Simulation summary

Nb₃AsP₂ [C2], under biaxial strain of +1.6% in the (001) plane | optB88-vdW | computed bandgap 0.00 eV
TiMoSeS [P3m1], uniaxial strain ε = +1.5% along [112̄0] | LDA | N(E) within ~0.2 eV of E_F 0.677 states/eV per atom | average Fermi velocity 3.840 10⁵ m/s | total energy per atom referenced to zero strain 2.010 meV atom⁻¹ | σ_uniaxial (tensile > 0) 2.735 GPa
TiMoCN [P3m1], uniaxial strain ε = +0.5% along [11̄00] | AM05 | N(E) within ~0.2 eV of E_F 0.359 states/eV per atom | total energy per atom referenced to zero strain 0.392 meV atom⁻¹ | σ_uniaxial (tensile > 0) 2.476 GPa
CdPbAsCl [P3m1] | LDA | N(E) within ~0.2 eV of E_F 0.238 states/eV per atom
La₂TiFeO₆ [P4/mmm] | PBE | net magnetic moment μ 0.29 μB per atom
Bi2MnFeO6 [R3], +3% biaxial strain in the (0001) plane, other dimensions held | PBEsol (remark: doubtful) | total energy per atom referenced to zero strain 21.25 meV atom⁻¹
Ag₂Y [Fd3̄m] | PET-OMat-S (machine-learned potential) | formation enthalpy -0.19 eV atom⁻¹; vs experimental value: Ag2Y (I4/mmm): formation enthalpy = -79.8 kJ/mol (high-temperature direct synthesis calorimetry)
TaMoSe4 [P-6m2], -1.2% uniaxial strain along [1-100] | optB88-vdW | N(E) within ~0.2 eV of E_F 0.439 states/eV per atom
HgCd₂SeTe₂ [I4̄m2] | PBEsol+D3(BJ) | Voigt–Reuss–Hill shear modulus 13.19 GPa | polycrystalline Young's modulus (Hill) 36.47 GPa | elastic tensor component C11 72.94 GPa | elastic tensor component C12 35.39 GPa | elastic tensor component C13 46.88 GPa | elastic tensor component C33 59.93 GPa
ordered PbSn₂Se₁.₅Te₁.₅ [P2/m], under biaxial strain of -3.6% in the (001) plane | PET-MAD-S 1.6 (machine-learned potential) | average volume per atom 29.8 A^3/atom
Ag₂NiAl [P3m1], 2.5 GPa | PBEsol | N(E) within ~0.2 eV of E_F 0.491 states/eV per atom
Ag₃Cu₂NiPb₂ [Amm2], lattice fixed to that of Ag₃Cu₂NiSn₂ | PBEsol | mean distance to the closest neighbouring atom 2.673 Å | average Pb-site bond length (12 nearest neighbors) 2.860 Å
Bi8Te9 [R-3m] | PET-MAD-S 1.6+D3(BJ) (machine-learned potential) | average volume per atom 34.9 A^3/atom; vs experimental value: volume = 34.02 Å³/atom (diffraction)
ordered Si₀.₅Ge₀.₂₅Sn₀.₂₅ [R3m], -1.5% [112̄0] uniaxial strain, lateral dimensions fixed | PBE | N(E) within ~0.2 eV of E_F 0.070 states/eV per atom | total energy per atom referenced to zero strain 2.162 meV atom⁻¹ | σ_uniaxial (tensile > 0) -1.743 GPa
ordered In₀.₇₅Ga₀.₂₅P [P4̄3m] | PBEsol | average volume per atom 24.0 A^3/atom
ordered In₀.₂₅Ga₀.₇₅Te₀.₅Se₀.₅ [P3m1], under biaxial strain of -2.4% in the (0001) plane | PBE+D3(BJ) | softest optical mode frequency at q = 0 (negative if unstable) 18.24 cm^-1